Computed values

We ran r2SCAN on WMoB (space group P3m1, trigonal) and found that its volume per atom is 12.9 Å³/atom.
When TaW₇ (space group Im3̄m, cubic) is calculated with PET-OMAD-S (machine-learned potential), the compression modulus is 280 GPa.
When CsCl-type RhAl (at 3 gigapascals) is calculated with AM05, the electronic density of states near the Fermi level (within about 0.2 eV) is 0.254 states/eV per atom, the average electron speed at the Fermi level is 5.860 10⁵ m/s, the direction-averaged Drude plasma frequency is 4.946 eV and the directionally averaged resistivity–mean free path product is 17.00 10⁻¹⁶ Ω m².
When VSe (space group P6₃/mmc, hexagonal) is calculated with PBE (remark: not the ground state), the volume per atom is 17.8 Å³/atom. When it is measured, the volume is 16.59 Å³/atom (diffraction).
When 2H-SiC (space group P6₃mc, hexagonal) ((0001)-plane biaxial strain: +1%) is calculated with EDIP (force field), the E_strained − E_unstrained is 3.253 meV/atom and the mean in-plane normal stress in the tension-positive convention is 4.960 GPa.
We ran PBEsol on ZrTaGe₂ (space group R3̄m, rhombohedral) and found that its ΔE_f is -0.40 eV atom⁻¹.
We ran PBEsol on L12 YIn₃ ((001)-plane biaxial strain: -0.5%) (remark: without LO-TO splitting) and found that its maximum zone-center phonon frequency (no LO-TO splitting) is 169 cm^-1.
When CaCd₂As₂ (space group P3̄m1, trigonal) is calculated with PBE+D3(BJ), the volume per atom is 23.7 Å³/atom. In the lab, it shows a volume of 23.99 Å³/atom (diffraction).